With DFT (r2SCAN), we obtain for In4Al3P6Bi in Cm (remark: without LO-TO splitting) an ω_max(Γ) of 430 cm⁻¹.
Calculations on CdBe5S4Te2 in P3m1 with SevenNet-0 (machine-learned potential) (remark: without LO-TO splitting) yield an ω_max(Γ) of 630 cm⁻¹.
With DFT (PBEsol), we obtain for MgTiGa6 in P4/mmm (remark: without LO-TO splitting) an ω_max(Γ) of 257 cm⁻¹.
Calculations on ScRuGa in P-62m with DFT (PBEsol) (remark: without LO-TO splitting) yield an ω_max(Γ) of 311 cm⁻¹.
Calculations on Cs2LiAlCl6 in Fm-3m with vdW-DF-cx (remark: without LO-TO splitting) yield an ω_max(Γ) of 350 cm⁻¹.
With DFT (r2SCAN), we obtain for Cs2AgAs in Cmcm ((001) in-plane biaxial strain of +3%) (remark: without LO-TO splitting) an ω_max(Γ) of 209 cm⁻¹.
Calculations on SrCaIr4Ge4 in Cmmm with DFT (PBEsol) (remark: without LO-TO splitting) yield an ω_max(Γ) of 269 cm⁻¹.
Calculations on MgZn2As2 in P-3m1 with SevenNet-l3i5 (machine-learned potential) (remark: without LO-TO splitting) yield an ω_max(Γ) of 175 cm⁻¹.
Calculations on V3S2 in I4/mmm with HSE06+D3(BJ) (remark: doubtful: it relaxed to a cell whose proportions differ from the given one's by over 8%; without LO-TO splitting) yield an ω_max(Γ) of 439 cm⁻¹.
Calculations on YCuGa5 in P4/mmm with hybrid DFT (HSE06) (remark: without LO-TO splitting) yield an ω_max(Γ) of 220 cm⁻¹.
With DFT (r2SCAN), we obtain for Cs2SeI4 in I4/mmm ((001) in-plane biaxial strain of +2.4%, no out-of-plane cell relaxation) (remark: without LO-TO splitting) an ω_max(Γ) of 136 cm⁻¹.
Calculations on LaTi2InC in P4/mmm with PET-OMat-S (machine-learned potential) (remark: without LO-TO splitting) yield an ω_max(Γ) of 514 cm⁻¹.
Calculations on chalcopyrite CuGaSe2 in I-42d (+2.25% biaxial strain in the (110) plane, other dimensions held) with DFT (r2SCAN) (remark: without LO-TO splitting) yield an ω_max(Γ) of 230 cm⁻¹. Experimentally, unstrained CuGaSe2 (I-42d) has a highest zone-centre phonon of 257 cm⁻¹ (polarised infrared reflectivity).
Calculations on ScSbNi2O6 in R3 ((11-20) in-plane biaxial strain of -1.5%, no out-of-plane cell relaxation) with hybrid DFT (HSE06) (remark: not the ground state; without LO-TO splitting) yield an ω_max(Γ) of 752 cm⁻¹. When unstrained ScSbNi2O6 (R3) is measured, the highest zone-centre phonon is 723 cm⁻¹ (polycrystal, unpolarised Raman).
Calculations on AlGa3N3Sb in Cm with DFT (r2SCAN) (remark: without LO-TO splitting) yield an ω_max(Γ) of 874 cm⁻¹.
With PET-OMat-S+D3(BJ) (machine-learned potential), we obtain for NSe2O in P-1 (remark: without LO-TO splitting) an ω_max(Γ) of 782 cm⁻¹.
Calculations on Ni2Zn2Ge in P-3m1 with DFT (r2SCAN) (remark: without LO-TO splitting) yield an ω_max(Γ) of 271 cm⁻¹.
Calculations on Sn3SiO8 in Cmmm with DFT (PBEsol) (remark: without LO-TO splitting) yield an ω_max(Γ) of 781 cm⁻¹.
With DFT (PBEsol), we obtain for CaGeIn4S8 in R3m (remark: without LO-TO splitting) an ω_max(Γ) of 347 cm⁻¹.
Calculations on CdScSe2 in R-3m with hybrid DFT (HSE06) (remark: without LO-TO splitting) yield an ω_max(Γ) of 276 cm⁻¹.
Calculations on HfSnS2Se2 in Cm (uniaxial strain ∥ [001]: -1.5%) with rVV10 (remark: without LO-TO splitting) yield an ω_max(Γ) of 300 cm⁻¹.
With DFT (PBEsol), we obtain for Mo2Pd5Ir in Amm2 (sheared by +2.25% between the [100] and [001] axes) (remark: without LO-TO splitting) an ω_max(Γ) of 233 cm⁻¹.
Calculations on B3As2Sb in P-4m2 with PET-MAD-S 1.6 (machine-learned potential) (remark: without LO-TO splitting) yield an ω_max(Γ) of 734 cm⁻¹.
Calculations on KZn2AlS4 in I-42m with DFT (r2SCAN) (remark: without LO-TO splitting) yield an ω_max(Γ) of 459 cm⁻¹.